Computed values

According to BEEF-vdW, Fe4Pt3Cu2 (C2/m) has a D(E) averaged from about 0.4 eV below to about 0.4 eV above E_F of 0.745 states/eV per atom, a degree of spin polarisation around E_F of -52.44 % and a largest single-site spin moment (m_max) of 2.799 Bohr magnetons.
At the PBEsol level, BaAl3GaO7 (P63, hexagonal) (remark: doubtful: two programs disagree under PBEsol) shows a hole effective mass (harmonic mean over directions) of 3.724 mₑ.
At the SOGGA level, P_O (site 2 of 4) in ScTaO4 (scandium tantalate) (Pmn21, orthorhombic) (1 in 16) shows a net spin magnetisation per cell of 1 Bohr magnetons and a largest single-site spin moment (m_max) of 0.336 Bohr magnetons.
According to r2SCAN, Ti substituting for Hf in CuInHfO4 (Pmc21) (1 in 4) (remark: doubtful) has a D(E) averaged from about 0.4 eV below to about 0.4 eV above E_F of 0.155 states/eV per atom and a net spin magnetisation per cell of 0.402 Bohr magnetons.
According to r2SCAN, a (100) slab of SnAs (tin arsenide) (about 8 Å thick) has a work function φ of 4.6 eV.
According to HSE12s+SOC, a (11-20) slab of TiTaZnC (about 9 Å thick (on the ordered crystal's own axes), with Zr for the outermost Ti) has a D(E) averaged from about 0.2 eV below to about 0.2 eV above E_F of 0.407 states/eV per atom.
According to HSE06, Ga substituting for Pt in PtAg3 (P-6m2) (1 in 9) has a D(E) averaged from about 0.4 eV below to about 0.4 eV above E_F of 0.269 states/eV per atom.
At the OFR2 level, Ti2NbSn (P4/mmm) shows a D(E) averaged from about 0.4 eV below to about 0.4 eV above E_F of 0.892 states/eV per atom.
According to LDA, ordered Ga0.5Al0.5Bi (R3m, rhombohedral) has a D(E) averaged from about 0.2 eV below to about 0.2 eV above E_F of 0.056 states/eV per atom.
According to PET-MAD-S 1.6 (machine-learned potential), Sc3AsTe (P21/m) has a formation energy per atom of -1.2 eV/atom.
According to HSE06, the (10-10) surface of Cd3SSe2 (P63mc) (11.0 Å film) has a theoretical band-gap energy of 2.0 eV.
According to HSE06, the ordered Mg0.5Hg0.5Te (110) surface (I-42d, tetragonal) (11.4 Å film) has an electron affinity of 3.7 eV.
At the r2SCAN level, the (001) surface of TaSi (P213) (10.0 Å film) shows a work function φ of 4.1 eV.
According to SevenNet-0 (machine-learned potential), GeO2 (germanium oxide) (C2/m, monoclinic) has a bulk modulus of 164 GPa. Experiment gives GeO2 (rutile structure, P42/mnm) a bulk modulus of 257.6 GPa (298 K, adiabatic).
According to HSE12, VNi5As (P4/mmm, tetragonal) has a theoretical band-gap energy of 0.0 eV.
According to r²SCAN+rVV10, the Ru4CoAl5 (110) surface (P4/mmm, tetragonal) (6.3 Å film) has a net spin moment of 0.2 μ_B/atom.
At the HSE06 level, Bi_Sb (4-fold site) in BaPdAgSb2 (Cmme, orthorhombic) (1 in 12) shows a substitutional energy of 0.3 eV.
At the LDA level, a (010) slab of In5Ge (about 8 Å thick) shows a work function φ of 4.1 eV.
According to PBEsol, neutral C_i in CaY2Cu2Al7 (C2/m, monoclinic) (36-atom cell, from the pure elements) has an E_form of 1.6 eV.
At the rev-vdW-DF2 level, a free-standing 2D crystal of ZrPtSe2Te2 (Cm, monoclinic) (1 layer) (remark: doubtful) shows an electron affinity of 4.9 eV.
At the HISS level, the Ni2CuAl4 (11-20) surface (R-3m, rhombohedral) (10.1 Å film) shows a work function φ of 4.8 eV.
According to r²SCAN+rVV10, the MoNiAs (10-10) surface (P-62m, hexagonal) (20.6 Å film) has a work function φ of 4.3 eV.
According to PBEsol, LiGaS2 (lithium gallium sulfide) (Cm, monoclinic) has a cell volume per atom of 18 Å³/atom. Measurements on LiGaS2 (Pna21) find a volume of 19.90 Å³/atom (diffraction).
At the r²SCAN+SOC level, Nb substituting for Sc (next to 8 Sc and 4 Zr) in MgSc4Zr (P4/mmm) (1 in 16) shows a D(E) averaged from about 0.4 eV below to about 0.4 eV above E_F of 1.303 states/eV per atom.
At the mBEEF level, the Ba2CdB2O6 (100) surface (C2/m, monoclinic) (4.2 Å film) shows an ionization potential of 4.1 eV.
At the AM05 level, BaBrI (P-62m, hexagonal) shows a cell volume per atom of 37 Å³/atom.
At the EV93 level, Li2MgGeTe4 (I-4, tetragonal) shows a theoretical largest energy gap near the Fermi level of 1.527 eV and a theoretical ε(lowest unoccupied) − ε(highest occupied) of 1.527 eV.
According to vdW-DF-cx, the Ca2LaY (110) surface (P4mm, tetragonal) (7.9 Å film) (remark: doubtful: it includes the strain energy of another functional's geometry) has a surface energy of 0.9 J/m².
At the r²SCAN+SOC level, TaWMo4Al2 (R-3m, rhombohedral) shows a D(E) averaged from about 0.4 eV below to about 0.4 eV above E_F of 0.887 states/eV per atom.
According to r²SCAN+D3(BJ)+SOC, S substituting for I (site 2 of 5) in NbI5 (P21/c) (1 in 20) (remark: doubtful: it includes the strain energy of another functional's geometry) has a substitutional energy of 0.8 eV.
According to PBEsol, AuSbS2 (P-1, triclinic) has a cell length a of 4.295 Å, a length of lattice vector b of 8.844 Å and a lattice parameter c of 11.08 Å.
According to mBEEF, Y3Co2Zn (P4/mmm, tetragonal) has a net spin moment of 0.2 μ_B/atom.